- NaBSe2 (space group I-42d): PBEsol (remark: without LO-TO splitting) highest-frequency Γ mode without LO–TO splitting 603 cm⁻¹
- V2CoGa (space group Immm): vdW-DF2 (remark: without LO-TO splitting) highest-frequency Γ mode without LO–TO splitting 272 cm⁻¹
- Rh3Cd2In (space group No. 123): HSE06 (remark: without LO-TO splitting) highest-frequency Γ mode without LO–TO splitting 193 cm⁻¹
- Sc2PdAuGa4 (space group No. 38): MACE-MPA-0 (machine-learned potential) (remark: without LO-TO splitting) highest-frequency Γ mode without LO–TO splitting 209 cm⁻¹
- CrCu3 (space group No. 59): PET-OMat-S (machine-learned potential) (remark: not the ground state; without LO-TO splitting) highest-frequency Γ mode without LO–TO splitting 246 cm⁻¹
- AuCu2Ag (space group No. 123): HSE06 (remark: without LO-TO splitting) highest-frequency Γ mode without LO–TO splitting 191 cm⁻¹
- ErSnO (space group No. 129): MACE-MPA-0 (machine-learned potential) (remark: without LO-TO splitting) highest-frequency Γ mode without LO–TO splitting 454 cm⁻¹
- C6H11I3N2O (space group No. 14): PBEsol (remark: without LO-TO splitting) highest-frequency Γ mode without LO–TO splitting 3430 cm⁻¹
- KNaBeGeI6 (space group No. 146): PET-MAD-S 1.6+D3(BJ) (machine-learned potential) (remark: without LO-TO splitting) highest-frequency Γ mode without LO–TO splitting 567 cm⁻¹
- Ti2IrAl5 (space group C2/m): HSE06 (remark: without LO-TO splitting) highest-frequency Γ mode without LO–TO splitting 413 cm⁻¹
- Rb2SrCdBi2 (space group P-4m2): PET-OMAD-S (machine-learned potential) (remark: without LO-TO splitting) highest-frequency Γ mode without LO–TO splitting 139 cm⁻¹
- Fe2Ru9Zn (space group P4/mmm): PET-OMat-S (machine-learned potential) (remark: without LO-TO splitting) highest-frequency Γ mode without LO–TO splitting 240 cm⁻¹
- Zn4SSe2Te (space group R3m): Stillinger-Weber (force field) (remark: without LO-TO splitting) highest-frequency Γ mode without LO–TO splitting 424 cm⁻¹
- TiTaAl (space group No. 194): PBEsol (remark: without LO-TO splitting) highest-frequency Γ mode without LO–TO splitting 357 cm⁻¹
- La3Cu2 (space group No. 139): PBEsol (remark: without LO-TO splitting) highest-frequency Γ mode without LO–TO splitting 114 cm⁻¹
- YRh2GaGe (space group No. 129): PBEsol (remark: without LO-TO splitting) highest-frequency Γ mode without LO–TO splitting 286 cm⁻¹
- MoWCo3 (space group Cc): EAM (force field) (remark: without LO-TO splitting) highest-frequency Γ mode without LO–TO splitting 361 cm⁻¹
- InAlAs2 (space group No. 156): PBEsol (remark: without LO-TO splitting) highest-frequency Γ mode without LO–TO splitting 342 cm⁻¹
- TiCo5 (space group No. 216): PET-OMat-S (machine-learned potential) (remark: without LO-TO splitting) highest-frequency Γ mode without LO–TO splitting 390 cm⁻¹
- CsGaSe2 (space group C2/c): SOGGA (remark: without LO-TO splitting) highest-frequency Γ mode without LO–TO splitting 285 cm⁻¹
- CdHgSSe (space group No. 156), ε_biax = -2.4% in the (0001) plane, all other strains zero: Stillinger-Weber (force field) (remark: without LO-TO splitting) highest-frequency Γ mode without LO–TO splitting 371 cm⁻¹
- Ga3Al2As2Sb3 (space group No. 119): PBEsol (remark: without LO-TO splitting) highest-frequency Γ mode without LO–TO splitting 348 cm⁻¹
- Ge5S2SeTe2 (space group No. 166): PET-MAD-S 1.6 (machine-learned potential) (remark: without LO-TO splitting) highest-frequency Γ mode without LO–TO splitting 229 cm⁻¹
- YAg2Zn (space group No. 15): PET-OMat-S (machine-learned potential) (remark: without LO-TO splitting) highest-frequency Γ mode without LO–TO splitting 198 cm⁻¹
- Mg2HfZrRh2Ga2 (space group P-4m2): PET-OMat-S (machine-learned potential) (remark: without LO-TO splitting) highest-frequency Γ mode without LO–TO splitting 274 cm⁻¹
- Mn3FePt4 (space group P4/mmm): PET-OMat-S (machine-learned potential) (remark: not the ground state; without LO-TO splitting) highest-frequency Γ mode without LO–TO splitting 248 cm⁻¹
- C8H32N4O16P4 (space group No. 82): r2SCAN+D3(BJ) (remark: without LO-TO splitting) highest-frequency Γ mode without LO–TO splitting 3385 cm⁻¹
- PbTe (space group No. 194): PBEsol (remark: without LO-TO splitting) highest-frequency Γ mode without LO–TO splitting 106 cm⁻¹ [lab value: PbTe (Fm-3m): highest zone-centre phonon 31.69 cm⁻¹ (300 K, zone-centre TO phonon)]
- Hf2InN (space group No. 160): PET-OMAD-S (machine-learned potential) (remark: without LO-TO splitting) highest-frequency Γ mode without LO–TO splitting 502 cm⁻¹
- AlYMg2 (space group Fm-3m): PET-OMAD-S (machine-learned potential) (remark: without LO-TO splitting) highest-frequency Γ mode without LO–TO splitting 255 cm⁻¹
- Co2Pd2Ni (space group I4mm): EAM (force field) (remark: without LO-TO splitting) highest-frequency Γ mode without LO–TO splitting 281 cm⁻¹
- TiVAl (space group No. 107): MACE-MPA-0 (machine-learned potential) (remark: without LO-TO splitting) highest-frequency Γ mode without LO–TO splitting 271 cm⁻¹